Simulation summary

DFT (r2SCAN) predicts that a substitutional gallium impurity at the germanium site (Ga_Ge) (5-fold site) in orthorhombic CaGe2O5 (1 of 8 replaced) has a unit-cell parameter a of 7.368 angstrom, a unit-cell edge length b of 8.318 angstrom, a lattice parameter c of 5.720 angstrom, an average distance from the dopant site to its 5 nearest neighbors of 1.916 angstrom and a relative change in volume per atom of 0.973 %.
DFT (r2SCAN) predicts that rhombohedral MgRh3Zn2O8 [R-3m, rhombohedral] has a unit-cell parameter a of 6.054 angstrom and a lattice parameter c of 14.32 angstrom.
DFT (r2SCAN) gives a substitutional ruthenium impurity at the iridium site (Ru_Ir) in D019 WIr3 (1 of 18 replaced) a unit-cell parameter a of 5.504 angstrom, a lattice parameter c of 4.393 angstrom, an average distance from the dopant site to its 12 nearest neighbors of 2.723 angstrom and a relative change in volume per atom of -0.201 %.
DFT-PBEsol predicts that CoPtNi2 [I4/mmm] has a unit-cell parameter a of 3.604 angstrom, a lattice parameter c of 7.209 angstrom, a D_calc of 13.18 g/cm³, a mean NN distance of 2.548 angstrom and a shortest interatomic distance d_min of 2.548 angstrom.
DFT (r2SCAN) predicts that a substitutional gallium impurity at the iron site (Ga_Fe) in cubic perovskite SrFeO3 [Pm-3m, cubic] (1 of 7 replaced) has a unit-cell parameter a of 3.830 angstrom, an average distance from the dopant site to its 6 nearest neighbors of 1.968 angstrom and a relative change in volume per atom of 0.222 %.
DFT (r2SCAN) predicts that cubic Ba2YbReO6 [Fm-3m, cubic] has a unit-cell parameter a of 8.336 angstrom.
hybrid DFT (HSE06) predicts that orthorhombic Ga2BN2P [Imm2, orthorhombic] has a unit-cell parameter a of 3.199 angstrom, a unit-cell edge length b of 9.281 angstrom, a lattice parameter c of 4.673 angstrom, a D_calc of 5.009 g/cm³, a mean NN distance of 1.784 angstrom and an average distance from P to its 2 nearest neighbors of 1.986 angstrom.
DFT-PBEsol gives substitutional calcium (Ca_Co) in fcc Co (1 of 27 replaced) a unit-cell parameter a of 3.511 angstrom, an average distance from the dopant site to its 12 nearest neighbors of 2.591 angstrom and a relative change in volume per atom of 3.829 %.
hybrid DFT (HSE06) predicts that Hf substituting for Cu in delafossite YCuO2 [R-3m] (1 in 7) has a unit-cell parameter a of 3.522 angstrom, a lattice parameter c of 17.22 angstrom, an average distance from the dopant site to its 2 nearest neighbors of 1.974 angstrom and a relative change in volume per atom of 0.716 %.
DFT (r2SCAN) predicts that NbRu3Ni2Al4 [Amm2] has a unit-cell parameter a of 3.078 angstrom, a unit-cell edge length b of 4.181 angstrom, a lattice parameter c of 20.66 angstrom, a D_calc of 7.763 g/cm³, a mean NN distance of 2.542 angstrom and a shortest interatomic distance d_min of 2.497 angstrom.
DFT (r2SCAN) gives a substitutional aluminum impurity at the zinc site (Al_Zn) (4-fold site) in orthorhombic Sr3Cu3Zn8 [Immm, orthorhombic] (6.25% Al doping) a unit-cell parameter a of 4.319 angstrom, a unit-cell edge length b of 10.51 angstrom, a lattice parameter c of 12.36 angstrom, an average distance from the dopant site to its 4 nearest neighbors of 2.588 angstrom and a relative change in volume per atom of 0.629 %.
DFT-PBEsol predicts that tetragonal Mn5NiS8 [I-4m2, tetragonal] has a unit-cell parameter a of 6.704 angstrom and a lattice parameter c of 9.487 angstrom.
r²SCAN+D3(BJ) predicts that Sb substituting for W (next to 6 S) in W3VS7Te [P1] (1 in 6) has a unit-cell parameter a of 3.293 angstrom, a unit-cell edge length b of 5.659 angstrom, a lattice parameter c of 12.90 angstrom, an average distance from the dopant site to its 6 nearest neighbors of 2.555 angstrom and a relative change in volume per atom of 4.175 %.
r²SCAN+rVV10 gives monoclinic WCl4 [C2/m, monoclinic] a unit-cell parameter a of 11.73 angstrom, a unit-cell edge length b of 6.435 angstrom and a lattice parameter c of 8.111 angstrom. Experimentally, it has a = 11.782, b = 6.475, c = 8.062 Å (single crystal, single-crystal X-ray diffraction, on the paper's own axes).
DFT (r2SCAN) predicts that trigonal Ge2Si [P-3m1, trigonal] has a unit-cell parameter a of 3.954 angstrom and a lattice parameter c of 9.681 angstrom.
DFT (r2SCAN) predicts that WFe4Al [F-43m] has a unit-cell parameter a of 6.715 angstrom.
r²SCAN+rVV10 gives a substitutional iodine impurity at the tellurium site (I_Te) in monoclinic Ge4S2SeTe [Cc, monoclinic] (1 of 4 replaced) a unit-cell parameter a of 7.575 angstrom, a unit-cell edge length b of 21.91 angstrom, a lattice parameter c of 5.875 angstrom, an average distance from the dopant site to its 3 nearest neighbors of 2.999 angstrom and a relative change in volume per atom of -0.691 %.
DFT (r2SCAN) predicts that a substitutional silicon impurity at the boron site (Si_B) in tetragonal In2Ga2BAs5 [I-4m2, tetragonal] (1 of 5 replaced) has a unit-cell parameter a of 4.008 angstrom, a lattice parameter c of 29.03 angstrom, an average distance from the dopant site to its 4 nearest neighbors of 2.522 angstrom and a relative change in volume per atom of 1.770 %.
DFT (r2SCAN) gives a substitutional tin impurity at the silicon site (Sn_Si) in hexagonal Ge5Si [P-6m2, hexagonal] (1 of 8 replaced) a unit-cell parameter a of 3.982 angstrom, a lattice parameter c of 19.72 angstrom, an average distance from the dopant site to its 4 nearest neighbors of 2.574 angstrom and a relative change in volume per atom of 1.296 %.
r²SCAN+D3(BJ) predicts that PdZrMoSe6 [Cm] has a unit-cell parameter a of 12.32 angstrom, a unit-cell edge length b of 3.412 angstrom, a lattice parameter c of 10.38 angstrom, a D_calc of 6.452 g/cm³, a mean NN distance of 2.524 angstrom and an angle between the a and c axes of the conventional cell of 115.2 degrees.
DFT (r2SCAN) predicts that a substitutional lead impurity at the bismuth site (Pb_Bi) in rhombohedral In3Bi3Se8 [R-3m, rhombohedral] (1 of 6 replaced) has a unit-cell parameter a of 8.480 angstrom, a lattice parameter c of 20.47 angstrom, an average distance from the dopant site to its 6 nearest neighbors of 3.035 angstrom and a relative change in volume per atom of -0.512 %.
DFT (r2SCAN) gives a substitutional antimony impurity at the tellurium site (Sb_Te) (site 1 of 2) in orthorhombic BaCu2Te2 [Pnma, orthorhombic] (1 of 16 replaced) a unit-cell parameter a of 10.14 angstrom, a unit-cell edge length b of 4.434 angstrom, a lattice parameter c of 11.50 angstrom, an average distance from the dopant site to its 4 nearest neighbors of 2.575 angstrom and a relative change in volume per atom of -0.063 %.
DFT (r2SCAN) predicts that a substitutional manganese impurity at the copper site (Mn_Cu) (4-fold site) in α-Cu3V2O8 (1 of 6 replaced) has a unit-cell parameter a of 5.162 angstrom, a unit-cell edge length b of 5.331 angstrom, a lattice parameter c of 6.520 angstrom, an average distance from the dopant site to its 4 nearest neighbors of 1.890 angstrom and a relative change in volume per atom of 0.165 %.
DFT (r2SCAN) gives ScGe2 [Fddd] a unit-cell parameter a of 5.290 angstrom, a unit-cell edge length b of 5.294 angstrom, a lattice parameter c of 16.78 angstrom, a D_calc of 5.377 g/cm³, a mean NN distance of 2.639 angstrom and an average distance from Sc to its 12 nearest neighbors of 3.114 angstrom.
DFT (r2SCAN) gives a substitutional chromium impurity at the molybdenum site (Cr_Mo) in trigonal MoN [P3m1, trigonal] (1 of 18 replaced) a unit-cell parameter a of 2.860 angstrom, a lattice parameter c of 2.831 angstrom, an average distance from the dopant site to its 6 nearest neighbors of 2.202 angstrom and a relative change in volume per atom of -0.456 %.
DFT (r2SCAN) gives rhombohedral Ag16Al15Sn [R3m, rhombohedral] a unit-cell parameter a of 5.909 angstrom and a lattice parameter c of 53.38 angstrom.
DFT (r2SCAN) gives tetragonal Hf2MoSi2 [P4/mbm, tetragonal] a unit-cell parameter a of 6.651 angstrom, a lattice parameter c of 3.744 angstrom, a D_calc of 10.21 g/cm³, a mean NN distance of 2.538 angstrom and a shortest interatomic distance d_min of 2.395 angstrom.
DFT-PBEsol predicts that a substitutional nitrogen impurity at the oxygen site (N_O) in rhombohedral FrSbO3 [R-3, rhombohedral] (1 of 18 replaced) has a unit-cell parameter a of 5.423 angstrom, a lattice parameter c of 27.15 angstrom, an average distance from the dopant site to its 2 nearest neighbors of 2.105 angstrom and a relative change in volume per atom of 0.257 %.
DFT (r2SCAN) gives a substitutional gold impurity at the niobium site (Au_Nb) in AlB2-type NbB2 (1 of 8 replaced) a unit-cell parameter a of 3.093 angstrom, a lattice parameter c of 3.428 angstrom, an average distance from the dopant site to its 12 nearest neighbors of 2.558 angstrom and a relative change in volume per atom of 2.992 %.
DFT (r2SCAN) predicts that tetragonal CaRhN [P42/mmc, tetragonal] has a unit-cell parameter a of 3.733 angstrom and a lattice parameter c of 6.957 angstrom.
DFT (r2SCAN) predicts that Na substituting for Si (site 2 of 2) in 4H-SiC [P63mc] (1 in 16) has a unit-cell parameter a of 3.097 angstrom, a lattice parameter c of 10.23 angstrom, an average distance from the dopant site to its 4 nearest neighbors of 2.223 angstrom and a relative change in volume per atom of 2.791 %.
DFT (r2SCAN) predicts that a substitutional antimony impurity at the tin site (Sb_Sn) (8-fold site) in hexagonal Hf5Sn4 [P63/mcm, hexagonal] (1 of 16 replaced) has a unit-cell parameter a of 8.723 angstrom, a lattice parameter c of 5.899 angstrom, an average distance from the dopant site to its 8 nearest neighbors of 2.889 angstrom and a relative change in volume per atom of 0.088 %.